formula; symmetry; case; functional; remark; result; experimental value
CoMnNbSc; P4mm; -; LDA; doubtful; mean density of states in a window of roughly ±0.2 eV centred on EF 0.446 states/eV per atom; -
ZnGeAl; P4mm; -; PET-MAD-S 1.6 (machine-learned potential); without LO-TO splitting; maximum zone-center phonon frequency (no LO-TO splitting) 287 cm-1; -
PtPdGa2; P4/mmm; on the lattice of PtNiGa2; PBEsol; -; "mean density of states in a window of roughly ±0.2 eV centred on EF 0.345 states/eV per atom; average vF 8.315 10⁵ m/s"; -
CdZn4Se5; I-4m2; -3% uniaxial strain along [001]; MACE-MPA-0 (machine-learned potential); -; "energy difference ΔE with respect to the unstrained lattice 2.459 meV atom⁻¹; stress along the uniaxial loading direction (positive for tension) -0.999 GPa"; -
VTiO4; Cmmm; -; HSE06; -; magnetic moment 0.2 μB/atom; -
Ga₄PtRhLi₂; R3̄m; -; optB88-vdW; -; mean density of states in a window of roughly ±0.2 eV centred on EF 0.316 states/eV per atom; -
ordered HfS₁.₅Se₀.₅; P3m1; +3.38% [0001]/[112̄0] shear strain; LDA; -; computed band gap Eg 0.4 eV; -
Li2AuGa; F-43m; -; PBE; -; mean atomic volume 15 Å3/atom; volume = 14.81 Å³/atom (diffraction)
NiCoPI; P3m1; -; r2SCAN; doubtful: it includes the strain energy of another functional's geometry; formation energy from the elements 0.1 eV atom⁻¹; -
Mg2ZnPAs; P3m1; -; PBE; -; hole effective mass mh* harmonically averaged over directions 0.184 m_e; -
GaIn₄AsSb₄; R3̄m; external pressure of 2 GPa; LDA; -; computed band gap Eg 0.0 eV; -
Al₃As₂Sb; I4̄m2; -; PBE+D3; -; mean atomic volume 25 Å3/atom; -